PBEsol run on Cd2SSe (space group P-4m2) finished: hole effective mass (harmonic mean over directions) = 0.205 m₀, Hill shear modulus = 16.42 GPa, Young's modulus E in the Hill approximation = 44.96 GPa, elastic stiffness constant C11 = 84.92 GPa, elastic stiffness constant C12 = 35.89 GPa
PBE run on AlCo2Ti (space group P4/mmm), +3% biaxial strain parallel to (110), zero out-of-plane strain finished: magnetization M = 0.25 Bohr magnetons per atom [measured: unstrained AlCo2Ti (L2_1, Fm-3m): saturation moment per atom = 0.177 μB]
WC run on antifluorite Mg2Sn (space group Fm-3m), at 6 GPa finished: cell volume per atom = 23.3 Å³ per atom [measured: Mg2Sn (Fm-3m) at ambient pressure: volume = 25.80 Å³/atom (diffraction)]
r2SCAN run on ordered Ti0.5Zr0.5N (space group P-6m2) finished: cell volume per atom = 10.8 Å³ per atom
PBEsol run on SrH2 (space group Pnma), on the lattice of BaH2 finished: Hill shear modulus = 14.66 GPa, Young's modulus E in the Hill approximation = 33.42 GPa, ν (Hill average) = 0.140, aggregate compressional wave velocity VP = 3.514 km s⁻¹, polycrystalline transverse sound velocity = 2.274 km s⁻¹
PBEsol run on Rb2CrF6 (space group Fm-3m) finished: cell volume per atom = 16.9 Å³ per atom [measured: volume = 17.20 Å³/atom (diffraction)]
PBEsol run on AlTe4V (space group I-4) (remark: without LO-TO splitting) finished: highest optical phonon frequency at Γ = 318 cm^-1
PBEsol run on zinc-blende gallium antimonide (space group F-43m), +3% [111] uniaxial strain, lateral dimensions fixed (remark: without LO-TO splitting) finished: highest optical phonon frequency at Γ = 212 cm^-1 [measured: GaSb (F-43m): highest zone-centre phonon = 226 cm⁻¹ (by Raman scattering, on a bulk sample)]
LDA run on ordered Sn0.5Si0.5O2 (space group C2), uniaxially strained by +0.8% along [010] finished: elastic strain energy = 0.089 meV atom⁻¹, applied uniaxial stress (σ > 0 for tension) = 0.219 GPa
PBEsol run on L12 Fe3Pt (space group Pm-3m), at 12 gigapascals finished: lowest zone-centre optic mode frequency (negative when imaginary) = 149.5 cm^-1
PBE run on ZrV2H4 (space group I41/a) finished: a = 5.454 Å, c-axis length = 7.889 Å, density = 5.580 g cm⁻³, mean NN distance = 1.836 Å, shortest H nearest-neighbour distance = 1.799 Å, longest center-to-vertex distance in the H coordination polyhedron = 2.103 Å
PW91 run on rock-salt lanthanum phosphide (space group Fm-3m) finished: cell volume per atom = 27.9 Å³ per atom [measured: volume = 27.18 Å³/atom (diffraction)]
r2SCAN run on Si2TiV (space group Cmmm) finished: density = 4.735 g cm⁻³, mean NN distance = 2.514 Å, a = 3.459 Å, unit-cell parameter b = 4.222 Å, c-axis length = 7.443 Å, average V-site bond length (12 nearest neighbors) = 2.661 Å
SevenNet-l3i5 (machine-learned potential) run on silicon carbide (SiC) (space group P63/mmc) finished: cell volume per atom = 8.5 Å³ per atom [measured: SiC (R3m): volume = 10.35 Å³/atom (diffraction)]
PBE run on C6Ta5Zr (space group C2/m) finished: cell volume per atom = 11.5 Å³ per atom
LDA (VWN) run on AgAuCu2 (space group Pmm2), +1% biaxial strain parallel to (001), zero out-of-plane strain (remark: doubtful) finished: electronic DOS in a window of about ±0.2 eV centered on the Fermi energy = 0.291 states/eV per atom